DFT results

We ran PBE on Sr2RuSnO6 (I4/m) (+1% biaxial strain in the (100) plane, other dimensions held) (remark: not the ground state) and found that its density of states within about 0.2 eV of the Fermi energy is 0.410 states/eV per atom, its spin polarisation near the Fermi level is -99.17 %, its largest atomic spin magnetic moment is 1.420 μ_B, its E$_{strained}$ − E$_{unstrained}$ is 2.364 meV/atom and its average in-plane stress (σ$_{xx}$ + σ$_{yy}$)/2 (tensile > 0) is 3.249 GPa.
We ran LDA on D022 VAl$_{3}$ (+3.6% (001) biaxial strain) and found that its density of states within about 0.2 eV of the Fermi energy is 0.275 states/eV per atom, its Fermi velocity averaged over the Fermi surface is 1.872 10⁵ m/s, its E$_{strained}$ − E$_{unstrained}$ is 34.21 meV/atom and its average in-plane stress (σ$_{xx}$ + σ$_{yy}$)/2 (tensile > 0) is 10.05 GPa.
When Al2Cu (P-3m1) is calculated with PBE, the density of states within about 0.2 eV of the Fermi energy is 0.245 states/eV per atom and the Fermi velocity averaged over the Fermi surface is 10.15 10⁵ m/s.
When Rh$_{2}$CdSn (Fm$\bar{3}$m) (keeping the Rh$_{2}$CuSn lattice) is calculated with WC, the density of states within about 0.2 eV of the Fermi energy is 0.548 states/eV per atom and the Fermi velocity averaged over the Fermi surface is 4.098 10⁵ m/s.
When Fe$_{6}$GeAs (R$\bar{3}$m) is calculated with PBEsol, the density of states within about 0.2 eV of the Fermi energy is 0.734 states/eV per atom, the spin polarisation near the Fermi level is -1.33 % and the largest atomic spin magnetic moment is 2.559 μ_B.
When NbCoCu (Imma) is calculated with PBEsol, the density of states within about 0.2 eV of the Fermi energy is 1.288 states/eV per atom, the spin polarisation near the Fermi level is 5.18 % and the largest atomic spin magnetic moment is 0.198 μ_B.
When Ni2Cu3Al3 (C2/m) (+1.5% biaxial strain in the (010) plane) is calculated with PBEsol, the density of states within about 0.2 eV of the Fermi energy is 0.349 states/eV per atom, the E$_{strained}$ − E$_{unstrained}$ is 3.031 meV/atom and the average in-plane stress (σ$_{xx}$ + σ$_{yy}$)/2 (tensile > 0) is 2.494 GPa.
We ran LDA on HfTa$_{2}$ZrSi$_{4}$ (Pmm2) (+1% (001) biaxial strain) and found that its density of states within about 0.2 eV of the Fermi energy is 0.436 states/eV per atom, its E$_{strained}$ − E$_{unstrained}$ is 2.229 meV/atom and its average in-plane stress (σ$_{xx}$ + σ$_{yy}$)/2 (tensile > 0) is 2.208 GPa.
We ran PBEsol on TiNb2MoN4 (P-3m1) (-1.5% biaxial strain in the (0001) plane) and found that its density of states within about 0.2 eV of the Fermi energy is 0.371 states/eV per atom, its E$_{strained}$ − E$_{unstrained}$ is 10.51 meV/atom and its average in-plane stress (σ$_{xx}$ + σ$_{yy}$)/2 (tensile > 0) is -10.94 GPa.
We ran LDA on Si$_{2}$GeSn (P3m1) (-1.5% (0001) biaxial strain) and found that its density of states within about 0.2 eV of the Fermi energy is 0.205 states/eV per atom, its E$_{strained}$ − E$_{unstrained}$ is 4.586 meV/atom and its average in-plane stress (σ$_{xx}$ + σ$_{yy}$)/2 (tensile > 0) is -2.034 GPa.
We ran PBEsol on B2 AuZn (Pm-3m) and found that its density of states within about 0.2 eV of the Fermi energy is 0.238 states/eV per atom, its Fermi velocity averaged over the Fermi surface is 14.79 10⁵ m/s, its Voigt–Reuss–Hill shear modulus is 20.75 GPa, its Young's modulus (Voigt–Reuss–Hill average) is 59.44 GPa, its elastic modulus C$_{11}$ is 150.0 GPa and its elastic modulus C$_{12}$ is 145.5 GPa. When AuZn (Pm-3m) is measured, the C11 is 147.4 GPa (single crystal, experiment) and the C12 is 126.3 GPa (single crystal, ultrasonic pulse echo).
When C15 ZrFe2 (Fd-3m) is calculated with WC, the density of states within about 0.2 eV of the Fermi energy is 0.807 states/eV per atom, the spin polarisation near the Fermi level is -13.86 % and the largest atomic spin magnetic moment is 1.819 μ_B. Experimentally, ZrFe2 (Fd-3m) has an ordered moment of 1.56 μB (MgCu2 type, for Fe).
When PdCoSi$_{2}$ (Pmn2$_{1}$) is calculated with r²SCAN, the density of states within about 0.2 eV of the Fermi energy is 0.304 states/eV per atom.
We ran r2SCAN+rVV10 on IrCu2Al3 (Fmm2) (at 6 GPa) and found that its density of states within about 0.2 eV of the Fermi energy is 0.291 states/eV per atom.
We ran LDA on TiMoS4 (P-6m2) (+1.5% shear strain between [11-20] and [1-100]) (remark: doubtful) and found that its density of states within about 0.2 eV of the Fermi energy is 0.201 states/eV per atom.
We ran PBE on Al$_{2}$PSb (P4/mmm) (at p = 6 GPa) and found that its density of states within about 0.2 eV of the Fermi energy is 0.486 states/eV per atom.